{"formula": "Ac4Ir2Cl", "sg": "R-3m", "xc": "r2SCAN+D4", "calculated band gap [eV]": 0.00}
{"formula": "intermetallic Fe4Ni15Sn", "sg": "P4/m", "xc": "r2SCAN", "density [g/cm³]": 9.05, "energy above competing phases [meV/atom]": 15, "cohesive energy [eV/atom]": 4.70, "states at Fermi level [per eV per atom]": 0.56}
{"formula": "intermetallic DyRhGa5", "sg": "P4/mmm", "xc": "r2SCAN", "remark": "4f moments left out", "magnetic moment [μB per atom]": 0.00}
{"formula": "L10 FeNi", "xc": "r2SCAN", "magnetic moment [μB per atom]": 1.76, "observed": "Fe0.5Ni0.5 (alloy, Fm-3m): saturation moment per atom = 1.65 μB (magnetisation)"}
{"formula": "Zn3Ta2O8 (zinc tantalum oxide)", "sg": "C2/c", "xc": "an optimally tuned hybrid (PBE-based)", "tuned share of exact exchange at short range [%]": 25.9, "spread of the Wannier function that it's tuned on [Å²]": 1.02}
{"formula": "Ag2CdSiTe2Se2", "sg": "P1", "xc": "r2SCAN+rVV10", "magnetic moment [μB per atom]": 0.00}
{"formula": "Sc2Te3", "sg": "P3m1", "xc": "HSE06", "calculated band gap [eV]": 0.99}
{"formula": "SrCuN (strontium copper nitride)", "sg": "Pnma", "xc": "r2SCAN", "magnetic moment [μB per atom]": 0.00}